Calculated properties

Eu2AlGe2 [P4/mbm, tetragonal] by r2SCAN -> volume 23.4 Å³/atom
VMn2As [Fm-3m] by PBE -> volume 11.7 Å³/atom
RbLiB2O4 [P2_1, monoclinic] by r2SCAN -> volume 12.8 Å³/atom
MnAlO3 [P-1, triclinic] by r²SCAN+U -> volume 9.4 Å³/atom
BaV3Te3 [P2_1/m, monoclinic] by r2SCAN -> volume 26.1 Å³/atom
GdFeO3-type bismuth manganite by r²SCAN+U -> volume 12.1 Å³/atom
rhombohedral YOF [R-3m] by PBE -> volume 13.4 Å³/atom; vs experiment: volume 13.10 Å³/atom (diffraction)
Ba2AuP [I4_1/amd, tetragonal] by r2SCAN -> volume 36.8 Å³/atom
MgIn2TeSe3 [R3m, rhombohedral] by r2SCAN -> volume 29.4 Å³/atom
NaMgSb [P4/nmm, tetragonal] by r2SCAN -> volume 27.4 Å³/atom; vs experiment: volume 27.57 Å³/atom (diffraction)
CrNbF6 [P-1] by r²SCAN+U -> volume 14.5 Å³/atom; vs experiment: CrNbF6 (I4/mmm): volume 16.22 Å³/atom (293 K, diffraction)
KAuBr2 [P2_1/c, monoclinic] by r²SCAN+rVV10 -> volume 30.6 Å³/atom